Simulation summary

DFT (PBE) predicts that AsIn4PSb2 in Pm, #6 (-2% uniaxial strain along [100]) has a longest In bond length in the first coordination shell of 2.870 Å and a mean transverse strain ε_trans of 0.701 %.
DFT (PBE) predicts that Fe8Co5Ni3 intermetallic in P2/m, #10 (-1.6% biaxial strain in the (001) plane) has a longest Co bond length in the first coordination shell of 3.020 Å and a strain perpendicular to the (001) plane of 2.095 %.
HSE06@PBE predicts that In2Ga5AlN8 in Cm (+3% biaxial strain in the (100) plane) has a calculated lowest direct bandgap of 2.213 eV.
r2SCAN meta-GGA predicts that calcium lanthanum ruthenium oxide (Ca2LaRuO6) in R-3, #148 has a magnetic moment of 0.30 Bohr magnetons per atom.
PET-OMat-S (machine-learned potential) predicts that Na6CTe in P-6m2 has a minimum optical phonon frequency ω_min at the Γ point (imaginary modes negative) of -84.77 cm⁻¹.
SevenNet-l3i5 (machine-learned potential) gives Ge4SiSn5 in R3m, #160 (remark: without LO-TO splitting) an ω_max(Γ) of 300 cm⁻¹.
Measurements on CuInSe2 (I-42d) at ambient pressure find a volume of 24.29 Å³/atom (diffraction). SevenNet-l3i5 (machine-learned potential) predicts that α-CuInSe2 (at 0.5 GPa) has a volume per atom of 25.2 Å3/atom.
DFT (PBE) predicts that Be2PdZnAl2 intermetallic in Pm, #6 has a Pd-site bond length averaged over the 11 nearest neighbours of 2.564 Å.
PET-OMat-S (machine-learned potential) predicts that cobalt platinum silicide (CoPtSi2) in P4mm, #99 has a bulk modulus K of 191 GPa.
DFT (PBE) gives NiCu intermetallic in Pm-3m, #221 (remark: doubtful) a density of electronic states g(E) within roughly 0.2 eV on either side of the Fermi level of 1.206 states/eV per atom and a spin polarization near the Fermi level of -46.80 %.
DFT (PBEsol) predicts that Ge5Si4Sn in I-4m2, #119 has an E_f of 0.05 eV/atom.
MACE-MPA-0 (machine-learned potential) predicts that COZr2 in P4/mmm, #123 has an E_f of -1.77 eV/atom.
DFT (PBE) gives FO7Sb3 in Cmmm, #65 (remark: doubtful) a density of electronic states g(E) within roughly 0.4 eV on either side of the Fermi level of 0.073 states/eV per atom.
DFT (PBE) predicts that lutetium cobalt nickel germanide (Lu4CoNi2Ge12) in Pmm2, #25 has a max. atomic spin moment ms of 0.000 μB.
DFT-LDA gives S2SeTi3 in Cm, #8 (-1.6% uniaxial strain along [100]) (remark: doubtful) a density of electronic states g(E) within roughly 0.2 eV on either side of the Fermi level of 0.206 states/eV per atom.
DFT (PBEsol) gives AlIn3PSb3 in R3m, #160 a C33 of 93.50 GPa, a C44 of 20.18 GPa, a Poisson's ratio (Hill) of 0.291, a hardness (Vickers, empirical estimate) of 3.619 GPa, a longitudinal sound velocity vl (polycrystalline) of 3.955 km s⁻¹ and a speed of sound (shear waves, polycrystal) of 2.146 km s⁻¹.